DFT results

At the PBEsol level, Ru₄OsCrTa₆ in Immm shows a volume of 15 Å³ per atom.

At the r2SCAN level, GaRh₂Mn in Fm-3m (parallel (FM) spin order) shows a volume of 14 Å³ per atom.

At the HSE06 level, AuKS₂ in Cmcm shows a volume of 32 Å³ per atom.

At the PBEsol level, CuAlS2 in R-3m shows a volume of 18 Å³ per atom. When CuAlS2 (I-42d) is measured, the volume is 18.38 Å³/atom (diffraction).

At the PET-OMat-S (machine-learned potential) level, ZnIrCrTi in F-43m shows a volume of 14 Å³ per atom.

At the WC level, NiPd₂Mn₂Co₃ in P-4m2 shows a volume of 12 Å³ per atom.

According to r2SCAN, Ga₄Ru₂TaTi in P4mm has a volume of 16 Å³ per atom.

According to PET-OMAD-S (machine-learned potential), Ti in R-3m (-1.6% [1-100] uniaxial strain) has a volume of 17 Å³ per atom. As measured, unstrained Ti (P63/mmc) has a volume of 17.66 Å³/atom (diffraction).

According to optPBE-vdW, C₁₀H₆N₂O₄ in P-1 (pressurized to 4.5 GPa) has a volume of 9 Å³ per atom. When C10H6N2O4 (P-1) at ambient pressure is measured, the volume is 10.78 Å³/atom (diffraction).

At the PET-OMat-S (machine-learned potential) level, Ir₂Co₅ in C2/m shows a volume of 12 Å³ per atom.

At the r2SCAN level, BaSrCl4 in P4/mmm (+2.4% biaxial strain in the (110) plane) shows a volume of 32 Å³ per atom.

According to r2SCAN, W₅S₆ in P-31c has a volume of 15 Å³ per atom.

According to EAM (force field), L10 PtNi in P4/mmm has a volume of 13 Å³ per atom.

At the MACE-MPA-0 (machine-learned potential) level, ZrFeRhGa in F-43m shows a volume of 15 Å³ per atom.

According to PET-OMat-S (machine-learned potential), Ge5C3 in P-43m has a volume of 15 Å³ per atom.

At the r2SCAN+rVV10 level, HfTiZr₂S₈ in P-3m1 shows a volume of 22 Å³ per atom.